trigonal ScSiO3 [P-31m, no. 162] / r2SCAN meta-GGA / volume: 13.0 Å³ per atom
monoclinic Sr-Mg-Ga compound SrMg3Ga (010) [P2_1/m, no. 11] / r2SCAN meta-GGA / adsorption energy of CO by r2SCAN: -1.34 eV
orthorhombic La-Pd-Cu compound La2Pd5Cu5 (101) [Pmmm, no. 47] / r2SCAN meta-GGA / surface energy: 1.54 J/m²
GeAs4Se7 [P-3m1] / vdW-DF-cx / volume: 22.4 Å³ per atom
cubic magnesium monoxide [F-43m, no. 216] / r2SCAN meta-GGA / bulk modulus: 126 GPa; vs experimental value: MgO (Fm-3m): bulk modulus = 164 GPa
cubic mercury zinc sulfide (HgZn3S4) [P-43m, no. 215] / r²SCAN+rVV10 / shear modulus: 27 GPa / Young's modulus: 72 GPa
tetragonal W-Cr compound W4Cr5 (110) [I4/mmm, no. 139] / RPBE / adsorption energy of H by RPBE: -0.78 eV / adsorption energy of N by RPBE: -2.05 eV / adsorption energy of H less that of N by RPBE: 1.27 eV
triclinic molybdenum indium aluminum antimonide (MoIn3Al8Sb12) [P1, no. 1] / r²SCANh / volume: 30.6 Å³ per atom
monoclinic lithium nickel iron oxide (Li5Ni2Fe5O12) [Cm, no. 8] / r²SCAN+U / volume: 8.9 Å³ per atom
Fe2WO6 [P42/mnm] / r²SCAN+U+rVV10 / magnetic moment: 0.00 μB per atom
Er3PdSn3 [C2/m] / r2SCAN meta-GGA / formation energy: -0.86 eV per atom
Y5Sb4S [C2/m] / r2SCAN meta-GGA / volume: 28.1 Å³ per atom
orthorhombic MgSiAsP [I2_12_12_1, no. 24], Ni_i / the study of a defect (r²SCAN, against HSE06's band edges) / defect's formation energy in mid-gap, under the growth that favours it: 1.46 eV / interstitial's formation energy in mid-gap, from its element: 0.77 eV
triclinic copper aluminum ruthenium oxide (CuAl7Ru8O32) [P-1, no. 2] / r2SCAN meta-GGA / formation energy: -1.84 eV per atom
orthorhombic gallium antimonate [Cmmm, no. 65] / r2SCAN meta-GGA / volume: 10.8 Å³ per atom
iridarsenite (IrAs2) [P21/c] / the study of doping limits (r²SCAN, against HSE06's band edges) / n-type doping limit below the conduction-band bottom: -0.98 eV / p-type doping limit above the valence-band top: -0.94 eV / higher doping limit: -0.94 eV
orthorhombic barium zirconium oxide (Ba2ZrO3) [Immm, no. 71], (105) face / r²SCAN+rVV10 / work function: 2.72 eV
orthorhombic lead monoselenide [Cmcm, no. 63] / G0W0 with spin-orbit coupling / calculated band gap: 0.99 eV; vs experimental value: PbSe (Fm-3m): band gap = 0.28 eV (300 K)
cubic WMgSrBaO6 (110) [F-43m, no. 216] / GGA-PBEsol / ionization energy: 5.71 eV
Ba15CdHf4Ti12O48 [Cm] / HSE06 hybrid DFT / magnetic moment: 0.00 μB per atom
orthorhombic lanthanum magnesium silicide (La6MgSi2) [Immm, no. 71] / r2SCAN meta-GGA / volume: 32.1 Å³ per atom
hexagonal dinickel germanide [P6_3/mmc, no. 194] / r2SCAN meta-GGA / magnetic moment: 0.00 μB per atom
triclinic W16Sr7AsO48 [P1, no. 1] / r²SCAN+U / bulk modulus: 88 GPa
CaCrO4 [I41/amd] / HSE06 hybrid DFT / calculated band gap: 3.68 eV